Computed values

1. MgPbSnTe3 (P3m1, #156), +1.5% uniaxial strain parallel to [0001]: DFT-LDA volume per atom 29 Å^3/atom
2. Ca2Pt4Si3Ta (P-4m2, #115): HSE volume per atom 18 Å^3/atom
3. MgNa2S3SeZr (C2/m, #12), C2/m atomic arrangement with 44% mixed pairs: PET-OMAD-S (machine-learned potential) volume per atom 21 Å^3/atom
4. ordered In0.625Ga0.375As0.625Sb0.375 (R3m, #160), biaxially strained by +1.2% in the (0001) plane: CHGNet 0.3.0+D3(BJ) (machine-learned potential) (remark: doubtful: it relaxed to a cell whose proportions differ from the given one's by over 8%) volume per atom 28 Å^3/atom
5. HfPd2Se6 (C2/m, #12): rVV10 volume per atom 24 Å^3/atom
6. MgCdSi2As4 (Aem2): r²SCAN volume per atom 24 Å^3/atom
7. NbMoWPt2Si6 (P1): PET-MAD-S 1.6 (machine-learned potential) volume per atom 15 Å^3/atom
8. Ni4PtRh5 (P3m1, #156), -3.6% uniaxial strain parallel to [0001]: GGA-PBEsol (remark: doubtful) volume per atom 13 Å^3/atom
9. CuNiPTe2 (Cmc21, #36): MACE-MPA-0 (machine-learned potential) volume per atom 20 Å^3/atom
10. Ti3Pt12Cu (P4/mmm): SevenNet-0 (machine-learned potential) volume per atom 15 Å^3/atom
11. C18H4Cl4P4S4 (P-1): HSE06+D3 volume per atom 16 Å^3/atom
12. UReB3 (P63/mmc): mBEEF volume per atom 11 Å^3/atom; vs expt.: volume = 11.40 Å³/atom (diffraction)
13. C18H10F2N2O4 (P21/c, #14): rVV10 volume per atom 10 Å^3/atom; vs expt.: volume = 10.41 Å³/atom (293 K, diffraction)
14. BaGe4O9 (P321, #150), biaxially strained by +0.8% in the (11-20) plane: r²SCAN volume per atom 13 Å^3/atom; vs expt.: unstrained BaGe4O9 (P3): volume = 13.17 Å³/atom (diffraction)
15. HgPb3S4 (P4/mmm, #123): BLYP volume per atom 28 Å^3/atom
16. CdSbSc2Ti2 (I4mm, #107): r²SCAN volume per atom 21 Å^3/atom
17. Fe5Ni6Pd (Cmmm, #65), -4.5% uniaxial strain parallel to [100]: EAM (force field) volume per atom 12 Å^3/atom
18. ZnCdHg3S2Te3 (Pm): r²SCAN volume per atom 30 Å^3/atom
19. ordered GaP0.2As0.8 (Imm2, #44), biaxially strained by +1.5% in the (001) plane: GFN1-xTB (tight binding) volume per atom 24 Å^3/atom
20. ordered Cs0.5Rb0.5CuH2 (F-43m, #216): GGA-PBEsol volume per atom 15 Å^3/atom
21. Ga2Al3AsSb4 (Cm), -2% uniaxial strain along [010]: PET-OMat-S (machine-learned potential) volume per atom 28 Å^3/atom
22. post-perovskite GeMgO3, biaxially strained by +1% in the (001) plane: rigid-ion Morse (force field) volume per atom 10 Å^3/atom; vs expt.: unstrained GeMgO3 (C2/c): volume = 10.88 Å³/atom (293 K, diffraction)
23. Hf4MnRh3 (P4/mmm, #123): r2SCAN+rVV10+SOC volume per atom 17 Å^3/atom
24. Nb2O10TaV (Cm, #8), at 2 gigapascals: r²SCAN volume per atom 13 Å^3/atom
25. VW3 (Immm, #71), biaxially strained by -1.6% in the (010) plane: SevenNet-l3i5 (machine-learned potential) volume per atom 15 Å^3/atom
26. AlSiO3 (P-31m), +1.5% biaxial strain in the (0001) plane: HSE volume per atom 11 Å^3/atom
27. Zr2Nb2AlGa (Imma): r²SCAN volume per atom 19 Å^3/atom
28. CF5NS2 (P-1, #2), biaxially strained by +2% in the (100) plane: r2SCAN+D3(BJ) volume per atom 15 Å^3/atom; vs expt.: unstrained CF5NS2 (P-1): volume = 15.72 Å³/atom (diffraction)
29. Ti3RuZn2 (P4/mmm), +3% uniaxial strain along [001]: MACE-MPA-0 (machine-learned potential) volume per atom 15 Å^3/atom
30. Br6CaK2Pb (Fm-3m, #225): SCAN volume per atom 39 Å^3/atom
31. ordered In0.5Ga0.5P0.75As0.25 (P3m1, #156): PET-OMAD-S (machine-learned potential) volume per atom 23 Å^3/atom
32. C6N4 (Pm-3m, #221): r2SCAN+D3(BJ) volume per atom 6 Å^3/atom